r2SCAN meta-GGA run on La2WO6 (space group P21/c) finished: electron effective mass = 2.40 m_e
r2SCAN meta-GGA run on IrRuGe₂ (space group Pmc2₁) finished: interband ε2 (3 eV) = 17, interband ε2 (5 eV) = 13
r²SCAN+rVV10 shifted to the HSE06 gap run on N₂O₄ (nitrogen tetroxide) (space group P-1) finished: onset of direct absorption at 1 per μm = 4.05 eV, theoretical onset above band gap = 0.04 eV, onset of direct absorption at 10 per μm = 4.92 eV, direct absorption at 589 nm = 0.00 per μm, efficiency of an ideal solar cell 0.5 μm thick by direct absorption = 0.0 %
r2SCAN meta-GGA run on YTaO₄ (yttrium tantalate) (space group Cmc2₁) finished: volume = 13.1 Å³/atom [lab value: YTaO4 (P2/c): volume = 12.22 Å³/atom (diffraction)]
r2SCAN meta-GGA run on AlIn₃Zn₄Ca₂ (space group P-4m2) finished: absorption of a small sphere in water (400 to 700 nm) = 13 μm²/μm³, absorption of a small sphere in water (700 to 1350 nm) = 6.8 μm²/μm³
r²SCAN+rVV10 run on Zn(H₂PO₂)₂ (zinc hypophosphite) (space group Pmma) finished: bulk over shear modulus = 2.52, longitudinal sound speed = 4.40 km/s, transverse sound speed = 2.24 km/s, mean sound speed = 2.51 km/s, Debye temperature = 334 K, minimum lattice thermal conductivity = 0.99 W/(m K)
HSE06 hybrid DFT run on BaFe2IrO6(O2) (space group C2/m) finished: sizes of the largest moments within atomic spheres (Fe) = 3.81 μB, sizes of the largest moments within atomic spheres (Ir) = 1.09 μB, sizes of the largest moments within atomic spheres (O) = 0.10 μB
r²SCAN+rVV10 run on PtAg₂NaCl₈ (space group P2/m) finished: plasma frequency = 0.54 eV, rms Fermi velocity = 1.35 ×10⁵ m/s, resistivity times mean free path = 252 ×10⁻¹⁶ Ω m², lowest plasma frequency = 0.17 eV, highest plasma frequency = 0.80 eV, resistivity times mean free path along best axis = 130 ×10⁻¹⁶ Ω m²